First-principles data

delta-Ni2Al3 (+0.75% shear, axes [1-100] and [0001]) was studied in PBEsol+DMFT, where its largest screened d-shell local moment in the paramagnetic phase equals 0.032 Bohr magnetons, its maximum instantaneous local moment of a d shell equals 0.937 Bohr magnetons and its quasiparticle mass enhancement 1/Z equals 1.101.
Within MS-PBEl, ZrNbPd12Sb2 in I4/mmm is found to have a D(E) averaged from about 0.4 eV below to about 0.4 eV above E_F of 0.474 states/eV per atom.
Within TASK, C6H5IN2 in No. 2 is found to have a calculated minimum direct band gap of 1.600 eV.
HgPbSe2 in No. 26 was studied in DFT-PBEsol, where its direction-averaged hole mass m_h (harmonic mean) equals 0.528 m0 and its median of the optical transition energies equals 3.287 eV.
Sn3Zn3Se4Te2 in No. 12 was studied in DFT-PBEsol, where its volume per atom equals 24.3 Å^3/atom.
NiCoCaGe2 in No. 119 was studied in DFT-PBEsol, where its lowest optical phonon frequency at Γ (imaginary shown as negative) equals 121.4 cm-1.
Sn3MgS4 in No. 166 was studied in SevenNet-l3i5 (machine-learned potential), where its volume per atom equals 23.1 Å^3/atom.
Co3U2Si in No. 194 (+2.4% isotropic strain within the (0001) plane) was studied in BEEF-vdW, where its D(E) averaged from about 0.4 eV below to about 0.4 eV above E_F equals 1.469 states/eV per atom, its spin polarization ratio near the Fermi energy equals 25.86 % and its maximum site-projected spin moment equals 1.065 Bohr magnetons.
Within SevenNet-0 (machine-learned potential), AuAlSiSe4 in I-4 is found to have an elastic tensor component C44 of 21.89 GPa, an isotropic Poisson ratio (VRH) of 0.302, a v_L (polycrystal) of 3.189 km s⁻¹, a transverse sound velocity v_t of the polycrystalline aggregate of 1.697 km s⁻¹ and a θ_D^el of 193.2 K.
Within DFT (LDA), ZnCuRhY3Mg3 in No. 189 (remark: doubtful: it includes the strain energy of another functional's geometry) is found to have a relative energy E_rel (reference: P-6 ordering) of 1.602 meV/atom.
PbSnPd4YMg in No. 12 (at 20 GPa) was studied in DFT (r2SCAN), where its volume per atom equals 16.3 Å^3/atom.
Within DFT-PBEsol, Hg2Ge2SeO in P21/m is found to have a mass density of 7.642 g/cm³, an average nearest-neighbor distance of 2.413 angstrom, a unit-cell parameter a of 6.462 angstrom, a b lattice parameter of 5.348 angstrom, a lattice parameter c of 8.065 angstrom and an interaxial angle β in the conventional cell of 90.04 °.
CuPd2Mo in No. 69 was studied in DFT (r2SCAN), where its calculated E_gap equals 0.00 eV.
SnSbO4 in No. 119 was studied in MACE-MPA-0 (machine-learned potential), where its elastic tensor component C44 equals 14.79 GPa, its isotropic Poisson ratio (VRH) equals 0.392, its v_L (polycrystal) equals 5.417 km s⁻¹, its transverse sound velocity v_t of the polycrystalline aggregate equals 2.282 km s⁻¹ and its θ_D^el equals 312.0 K.
Within DFT-PBEsol, Hf4MoWPb2 in P4/mmm (+3% biaxial strain in the (100) plane) (remark: doubtful) is found to have a strain energy of 14.29 meV/atom.
Within HLE16, ZnSn2O3 in No. 11 is found to have a direction-averaged hole mass m_h (harmonic mean) of 0.983 m0.
C16H6S6 in No. 15 (at 0.5 GPa) was studied in HSE06+D3(BJ), where its calculated minimum direct band gap equals 2.376 eV and its direction-averaged hole mass m_h (harmonic mean) equals 1.181 m0.
Ni7Co3 in No. 38 was studied in PET-OMat-S (machine-learned potential) (remark: without LO-TO splitting), where its highest Γ-point phonon frequency equals 277 cm-1.
Cu3SbSe4 in I-42m was studied in DFT-PBEsol, where its formation enthalpy equals -0.16 eV atom⁻¹. In experiments on it, the formation enthalpy is -178.6 kJ/mol (powder, 298 K, EMF).
Within DFT-PBEsol, AlZn7Na2 in No. 115 is found to have a mass density of 4.904 g/cm³, an average nearest-neighbor distance of 2.631 angstrom and a mean bond length between the Na site and its 16 nearest neighbours of 3.280 angstrom.
Within MACE-MPA-0 (machine-learned potential), YInOSe2 in P4/nmm is found to have a volume per atom of 22.0 Å^3/atom.
Within DFT-PBEsol, BaBi2Se6 in P-31m is found to have a volume per atom of 32.1 Å^3/atom.
RhCo7 in Fm-3m (+4.5% biaxial strain in the (001) plane) was studied in WC, where its D(E) averaged from about 0.2 eV below to about 0.2 eV above E_F equals 1.250 states/eV per atom, its spin polarization ratio near the Fermi energy equals -65.30 %, its maximum site-projected spin moment equals 1.843 Bohr magnetons, its magnetocrystalline anisotropy energy (MAE, easy axis positive) equals -0.164 meV/atom, its magnetocrystalline anisotropy energy density (positive for an easy axis) equals -2.305 MJ/m³ and its orbital part of the moment on the most strongly magnetic element equals 0.082 Bohr magnetons.
Within MACE-MPA-0 (machine-learned potential), NiLaO3 in No. 74 is found to have a relative energy vs. the R-3c polymorph of 0.58 meV/atom.